First-principles data

According to PBE+D3(BJ), InGa₂PAs₂(11-20) in P3m1, no. 156 (6.1 Å film) has a theoretical VBM–CBM gap of 0.4 eV.
At the HSE level, a sheet of rhombohedral BiI3 in R-3 (2 layers) shows a theoretical VBM–CBM gap of 3.2 eV. Measurements on BiI3 (6-layer polytype, R-3) find a band gap of 2.8 eV (film, 1 layer, scanning tunnelling spectroscopy).
At the HSE06@PBE level, a sheet of CdGeCl6 in R3 (1 layer) shows a theoretical VBM–CBM gap of 3.9 eV.
According to rSCAN, a two-dimensional structure of 3R-WS₂ (1 layer) has a theoretical VBM–CBM gap of 2.0 eV. In the lab, WS2 (R3m) shows an optical gap of 2.02 eV (film, 1 layer, photoluminescence band centre).